First-principles data

| compound | symmetry | case | theory | remark | result | experiment |
|---|---|---|---|---|---|---|
| Nb$_2$MoO$_8$ | Cmm2 | - | HSE06 | doubtful: two programs disagree under PBEsol | ⟨d$_{NN}$⟩ 1.826 Å; shortest Nb–X distance (X in the first shell) 1.775 Å | - |
| Zr$_2$MgN | Cmcm | - | PBEsol | - | V/N 17.1 Å³ per atom | - |
| Ir$_2$SbAsS$_2$ | P2$_1$ | - | HLE17 | - | theoretical E$_g$^dir 1.614 eV | - |
| Bi$_2$O$_2$Se | I4/mmm | uniaxial [100] strain of -1.6% | HLE17 | - | harmonic average of the effective mass of holes over crystal directions 0.556 m₀ | unstrained Bi2O2Se (I4/mmm): hole mass 2.41 m_e (single crystal, longitudinal, ARPES) |
| NbZr$_2$SiC$_4$ | P3m1 | - | MACE-MPA-0 (machine-learned potential) | without LO-TO splitting | top zone-centre optical mode 579 cm^-1 | - |
| Ta7W | C2/m | - | r2SCAN | - | N(E) within ~0.2 eV of E$_F$ 1.079 states/eV per atom | - |
| CoNiAs | P4/nmm | - | MACE-MPA-0 (machine-learned potential) | without LO-TO splitting | top zone-centre optical mode 305 cm^-1 | - |
| CsK5P2 | P3m1 | - | r2SCAN | - | V/N 36.9 Å³ per atom | - |
| BaLa$_2$CuS$_5$ | I4/mcm | - | r2SCAN | - | V/N 23.8 Å³ per atom | - |
| Ru$_2$PdNiSiGe$_3$ | P1 | P1 configuration, 50% heteroatomic pairs | HSE12s | - | N(E) within ~0.4 eV of E$_F$ 0.237 states/eV per atom | - |
| RbTlAg$_2$Te$_2$ | P$\bar{3}$m1 | P$\bar{3}$m1 configuration, 62% heteroatomic pairs | PET-OMAD-S (machine-learned potential) | - | formation energy per atom -0.35 eV per atom | - |
| Zn2Cd2SSe2Te | Amm2 | - | r2SCAN+D3(BJ) | doubtful: it includes the strain energy of another functional's geometry | formation energy per atom -0.71 eV per atom | - |